DFT results

Calculations on manganese cobalt phosphide (MnCoP) (Pnma) with DFT-r2SCAN yield a maximum local moment m_max of 3.14 μB, a Fermi-level spin polarization magnitude of 48 % and an energetic preference for ferromagnetism over the lowest-lying alternative ordering of 50 meV per magnetic atom.
Calculations on bixbyite ytterbium sesquioxide with DFT-r2SCAN (remark: the magnetic order is undecided) yield a maximum local moment m_max of 0.92 μB, a spontaneous magnetization of 0.17 T and an energetic preference for ferromagnetism over the lowest-lying alternative ordering of -1 meV per magnetic atom. In the lab, it shows an ordered moment of 1.05 μB (for Yb, 1.25 K, site I).
With r²SCAN+rVV10, we obtain for Ti3NiZn2 (P4/mmm) a maximum local moment m_max of 0.66 μB, a spontaneous magnetization of 0.19 T and a Fermi-level spin polarization magnitude of 5 %.
With DFT-r2SCAN, we obtain for manganese palladium sulfide (Mn5PdS8) (F-43m) a maximum local moment m_max of 3.96 μB, a spontaneous magnetization of 0.41 T, a Fermi-level spin polarization magnitude of 91 % and an energetic preference for ferromagnetism over the lowest-lying alternative ordering of -25 meV per magnetic atom.
Calculations on hafnium iron germanide (Hf2FeGe2) (C2/m) with DFT-r2SCAN yield a maximum local moment m_max of 2.05 μB, a spontaneous magnetization of 0.00 T, a Fermi-level spin polarization magnitude of 0.00 % and an energetic preference for ferromagnetism over the lowest-lying alternative ordering of -86 meV per magnetic atom.
Calculations on cerium telluride (Ce4Te3) (I-43d) with r²SCAN+rVV10 yield a maximum local moment m_max of 1.34 μB, a spontaneous magnetization of 0.00 T, a Fermi-level spin polarization magnitude of 0.00 % and an energetic preference for ferromagnetism over the lowest-lying alternative ordering of -39 meV per magnetic atom.
Calculations on ZnCr2O4 (Fd-3m) with r²SCAN+U yield a maximum local moment m_max of 2.44 μB, a spontaneous magnetization of 0.00 T and an energetic preference for ferromagnetism over the lowest-lying alternative ordering of -25 meV per magnetic atom.
Calculations on Fe3CuN (Pm-3m) with DFT-r2SCAN yield a maximum local moment m_max of 2.52 μB, a spontaneous magnetization of 1.71 T, a Fermi-level spin polarization magnitude of 75 % and an energetic preference for ferromagnetism over the lowest-lying alternative ordering of 18 meV per magnetic atom. Measurements on Fe3CuN (Pm-3m) find a saturation magnetisation of 1.6992 T (300 K, 10 nm thick polycrystalline film).
Calculations on MoPd7 (I4/mmm) with DFT-r2SCAN (remark: the magnetic order is undecided) yield a maximum local moment m_max of 0.54 μB, a spontaneous magnetization of 0.00 T, a Fermi-level spin polarization magnitude of 0.00 % and an energetic preference for ferromagnetism over the lowest-lying alternative ordering of -2 meV per magnetic atom.
With DFT-r2SCAN, we obtain for Y2NbCo2 (Immm) a maximum local moment m_max of 0.91 μB, a spontaneous magnetization of 0.00 T, a Fermi-level spin polarization magnitude of 0.00 % and an energetic preference for ferromagnetism over the lowest-lying alternative ordering of -10 meV per magnetic atom.
With DFT-r2SCAN, we obtain for Nd3CuGe2 (Pnma) (remark: 4f moments left out) a maximum local moment m_max of 0.21 μB, a spontaneous magnetization of 0.14 T, a Fermi-level spin polarization magnitude of 36 % and an energetic preference for ferromagnetism over the lowest-lying alternative ordering of 10 meV per magnetic atom.
With DFT-r2SCAN, we obtain for manganese iron germanide (Mn4FeGe) (P-6m2) a maximum local moment m_max of 3.67 μB, a spontaneous magnetization of 1.31 T, a Fermi-level spin polarization magnitude of 45 % and an energetic preference for ferromagnetism over the lowest-lying alternative ordering of -118 meV per magnetic atom.
With DFT-r2SCAN, we obtain for ReSi7O16 (P1) (remark: the magnetic order is undecided) a maximum local moment m_max of 0.40 μB, a spontaneous magnetization of 0.03 T and an energetic preference for ferromagnetism over the lowest-lying alternative ordering of 0.0 meV per magnetic atom.
Calculations on CaBiMg28Cr2O32 (C2/m) with r²SCAN+U (remark: the magnetic order is undecided) yield a maximum local moment m_max of 3.04 μB, a spontaneous magnetization of 0.16 T and an energetic preference for ferromagnetism over the lowest-lying alternative ordering of 0.0 meV per magnetic atom.
With DFT-r2SCAN, we obtain for cesium ruthenium oxide (Cs4RuO4) (C2/m) (remark: the magnetic order is undecided) a maximum local moment m_max of 1.00 μB, a spontaneous magnetization of 0.00 T and an energetic preference for ferromagnetism over the lowest-lying alternative ordering of 0.0 meV per magnetic atom.
With DFT-r2SCAN, we obtain for MnPt5 intermetallic (Cmmm) a maximum local moment m_max of 4.09 μB, a spontaneous magnetization of 0.67 T, a Fermi-level spin polarization magnitude of 23 % and an energetic preference for ferromagnetism over the lowest-lying alternative ordering of 5 meV per magnetic atom.
With DFT-r2SCAN, we obtain for Mg7WO8(O2)4 (P1) a maximum local moment m_max of 0.74 μB and a spontaneous magnetization of 0.00 T.
Calculations on Mo2FeB2 (P4/mbm) with DFT-r2SCAN yield a maximum local moment m_max of 2.55 μB, a spontaneous magnetization of 0.00 T, a Fermi-level spin polarization magnitude of 0.00 % and an energetic preference for ferromagnetism over the lowest-lying alternative ordering of -88 meV per magnetic atom.
With DFT-r2SCAN, we obtain for D019 Fe3Ge (P63/mmc) a maximum local moment m_max of 2.67 μB, a spontaneous magnetization of 1.81 T, a Fermi-level spin polarization magnitude of 25 % and an energetic preference for ferromagnetism over the lowest-lying alternative ordering of 66 meV per magnetic atom. As measured, it has an ordered moment of 2 μB (hexagonal kagome, Mn3Sn type, for Fe) and a saturation moment per atom of 1.65 μB (Ni3Sn type (D019), extrapolated to 0 K).
With DFT-r2SCAN, we obtain for yttrium iron germanide (YFe4Ge2) (Pnnm) a maximum local moment m_max of 2.71 μB, a spontaneous magnetization of 1.08 T, a Fermi-level spin polarization magnitude of 13 % and an energetic preference for ferromagnetism over the lowest-lying alternative ordering of 17 meV per magnetic atom. Experiment gives YFe4Ge2 (Pnnm) an ordered moment of 0.63 μB (polycrystal, for Fe, 1.5 K, neutron powder diffraction).
Calculations on Ag16Cd7AuSi8O32 (P1) with DFT-r2SCAN (remark: the magnetic order is undecided) yield a maximum local moment m_max of 0.15 μB and a spontaneous magnetization of 0.01 T.
With DFT-r2SCAN, we obtain for YSc4Zr intermetallic (Amm2) (remark: the magnetic order is undecided) a maximum local moment m_max of 0.29 μB, a spontaneous magnetization of 0.00 T, a Fermi-level spin polarization magnitude of 0.00 % and an energetic preference for ferromagnetism over the lowest-lying alternative ordering of -1 meV per magnetic atom.
With DFT-r2SCAN, we obtain for sillenite Bi12CoO20 (remark: the magnetic order is undecided) a maximum local moment m_max of 2.93 μB, a spontaneous magnetization of 0.11 T and an energetic preference for ferromagnetism over the lowest-lying alternative ordering of 0.0 meV per magnetic atom.
With DFT-r2SCAN, we obtain for Lu3Fe7Co2 intermetallic (R-3m) a maximum local moment m_max of 2.68 μB, a spontaneous magnetization of 1.20 T, a Fermi-level spin polarization magnitude of 49 % and an energetic preference for ferromagnetism over the lowest-lying alternative ordering of 99 meV per magnetic atom.